First-principles data

## CaC₂N₂Se₂ (C2/c, monoclinic), ε_[010] = +3.6%, uniaxial
PET-OMat-S (machine-learned potential) results
cell volume per atom: 19.6 Å3/atom

## Mo3Ir (Pm-3n)
TPSS results
density of electronic states g(E) within roughly 0.2 eV on either side of the Fermi level: 1.206 states/eV per atom

## 6H-SiC (P63mc), +1% biaxial strain in the (10-10) plane, other dimensions held
DFT-HSE06 results
calculated smallest direct gap: 4.129 eV
experiment: unstrained SiC (3C, F-43m): smallest direct gap = 6.0 eV (298 K)

## rock-salt MgSe (Fm-3m), +5.4% shear strain between [110] and [001]
HSE03 results
calculated smallest direct gap: 3.059 eV
strain energy per atom: 8.605 meV atom⁻¹
shear component of the stress tensor: 2.517 GPa
experiment: unstrained MgSe (zinc blende, F-43m): band gap = 4.05 eV (300 K)

## Mg₄AsPN₆ (Cm, monoclinic)
PET-OMAD-S (machine-learned potential) results
v_t (polycrystal): 4.614 km s⁻¹
θ_D from elastic constants: 677.9 K

## potassium zinc fluoride (K₃Zn₂F₇) (I4/mmm, tetragonal), (100) biaxial strain, ε = +0.8%
DFT-r2SCAN results
cell length c: 21.26 Å
ρ: 3.620 g/cc
mean nearest-neighbour distance: 2.197 Å
minimum first-shell coordination distance d_min of Zn: 2.014 Å
longest center-to-vertex distance in the Zn coordination polyhedron: 2.047 Å
strain component in the direction normal to (100): -0.529 %
experiment: unstrained K3Zn2F7 (I4/mmm): a = 4.063, c = 21.22 Å (diffraction)

## HgMn₃Se₂Te₂ (P3m1, trigonal)
DFT-r2SCAN results
remark: not the ground state
largest atomic spin magnetic moment: 4.580 μ_B

## calcium bismuth oxide (CaBi₂O₆) (P3̄1m, trigonal)
DFT-PBEsol results
static relative permittivity: 12.2

## wolframite NbInO₄
DFT-PBEsol results
bulk elastic modulus: 174 GPa
experiment: bulk modulus = 179 GPa (powder, synchrotron X-ray diffraction under pressure)

## VAg3Cu2 (P4/mmm)
DFT-PBEsol results
remark: not the ground state; doubtful
formation energy per atom: 0.21 eV/atom

## zirconium tungsten aluminum carbide (ZrW₂AlC₂) (P6₃/mmc, hexagonal)
DFT-PBEsol results
density of electronic states g(E) within roughly 0.4 eV on either side of the Fermi level: 0.440 states/eV per atom
isotropic shear modulus μ (Hill approximation): 127.1 GPa
polycrystalline Young's modulus (Hill): 323.6 GPa
c11: 387.0 GPa
c12: 186.5 GPa
c13: 152.6 GPa

## Rh-Ni-Cu compound RhNiCu₂ (Pmm2, orthorhombic)
DFT-r2SCAN results
ρ: 10.02 g/cc
mean nearest-neighbour distance: 2.521 Å
a-axis lattice constant: 2.603 Å
length of lattice vector b: 3.553 Å
cell length c: 5.175 Å
mean distance between the rhodium site and the 12 closest atoms: 2.578 Å

## famatinite-type Cu₃AsSe₄, applied [110]–[001] shear of +1.5%
DFT-r2SCAN results
density of electronic states g(E) within roughly 0.2 eV on either side of the Fermi level: 0.262 states/eV per atom
strain energy per atom: 0.538 meV atom⁻¹
shear component of the stress tensor: 0.535 GPa

## Ag₂CS₃ (P2₁/m, monoclinic)
DFT-r2SCAN results
max. Γ phonon freq. (computed cell): 919.4 cm^-1

## TiAl3 (Pm-3m), at 12 GPa
MACE-MPA-0 (machine-learned potential) results
remark: without LO-TO splitting
highest Γ-point phonon frequency: 398 cm^-1

## Cs2NaAlH6 (Fm-3m)
DFT-r2SCAN results
cell volume per atom: 15.9 Å3/atom

## Hg₅S₂Se₂Te (R3m, rhombohedral)
DFT (LDA) results
formation energy per atom: -0.19 eV/atom

## chalcopyrite ZnGeP₂ (I4̄2d, tetragonal), (110) biaxial strain, ε = +1%
vdW-DF2 results
lowest q = 0 optical phonon frequency ν_opt (minus sign if imaginary): 91.22 cm^-1

## CsRbKP (F-43m)
PET-MAD-S 1.6+D3(BJ) (machine-learned potential) results
bulk elastic modulus: 19 GPa

## Nb-Pd-Zn compound NbPd₂Zn₃ (P4mm, tetragonal)
DFT-r2SCAN results
ρ: 9.456 g/cc
mean nearest-neighbour distance: 2.646 Å
a-axis lattice constant: 2.881 Å
cell length c: 10.62 Å
mean distance between the niobium site and the 14 closest atoms: 2.954 Å

## delafossite InAgO₂
PET-OMAD-S (machine-learned potential) results
cell volume per atom: 14.7 Å3/atom
experiment: volume = 14.63 Å³/atom (diffraction)

## rutile SnO₂, ε_[100] = +1.2%, uniaxial
DFT-PBEsol results
remark: without LO-TO splitting
highest Γ-point phonon frequency: 729 cm^-1
experiment: unstrained SnO2 (rutile, P42/mnm): highest zone-centre phonon = 776 cm⁻¹ (single crystal, B2g, Raman)

## ordered Ge₀.₂₅Si₀.₇₅ (I4̄2d, tetragonal), ε_[100] = +1.5%, uniaxial
Tersoff (force field) results
lowest q = 0 optical phonon frequency ν_opt (minus sign if imaginary): 184.9 cm^-1

## CdKSbBrCl₅ (P1, triclinic)
DFT-PBEsol results
v_t (polycrystal): 1.296 km s⁻¹
θ_D from elastic constants: 137.5 K